Calculated properties

Q: What does optB88-vdW give for K2Hg3Sn2S8 (space group Aea2)?
A: The atomic volume is 27.8 Å³ per atom.
In the lab, it shows a volume of 27.20 Å³/atom (293 K, diffraction).

Q: What does B3LYP give for L12 TmIn₃?
A: The E_f is -0.36 eV/atom.